[r²SCAN+rVV10] CaUO4 [R-3m], (01-12) surface: surface energy = 0.9 J/m2
[r²SCAN+U] CuBe3AlO5 [R-3m], (11-23) surface (remark: may be polar): surface energy = 1.7 J/m2
[DFT-r2SCAN] Mn12Al14Pb3 [P4/mmm]: bulk modulus = 72 GPa
[DFT-r2SCAN] Sc3Hf7C9 [R-3m]: density = 9.85 g/cm³, energy above competing phases = 58 meV/atom, cohesive energy = 7.49 eV/atom, states at Fermi level = 0.26 per eV per atom
[DFT-r2SCAN] ZrTe [P-6m2], (11-20) surface: work function = 3.6 eV
[DFT-r2SCAN] La2O3 [P63mc]: volume = 16 Å³/atom; vs experiment: La2O3 (Ia-3): volume = 18.62 Å³/atom (diffraction)
[DFT-r2SCAN] Mg8Ge3SiO16 [P-4m2]: energy of formation = -2.7 eV/atom
[DFT-r2SCAN] Ta5Au4C3 [P-3m1]: shear modulus = 75 GPa, Young's modulus = 200 GPa
[DFT-r2SCAN] KLaNi4Si4 [P4/mmm]: density = 4.91 g/cm³, energy above competing phases = 141 meV/atom, cohesive energy = 4.66 eV/atom, states at Fermi level = 0.69 per eV per atom
[DFT-r2SCAN] AlO [P63/mmc]: density = 2.89 g/cm³, energy above competing phases = 303 meV/atom, cohesive energy = 5.67 eV/atom
[HSEsol] SrCa3Mn8O16 [Pm]: energy of formation = -2.4 eV/atom
[DFT-r2SCAN] ScZrFe2GeSi [Pmma]: shear modulus = 68 GPa, Young's modulus = 173 GPa
[DFT-HSE06] NaZnInSeS2 [R3m]: calculated least direct gap = 2.30 eV, calculated band gap with spin-orbit coupling = 2.15 eV
[r²SCAN+U] Ni7MnO8 [Fm-3m]: net moment = 0.2 μB/atom
[r²SCAN+rVV10] CsPrTeBr2 [Cmcm] (remark: 4f levels left out): calculated band gap = 0.9 eV
[DFT-r2SCAN] SrHf2ZrN4 [P2/m], (001) surface: work function = 3.3 eV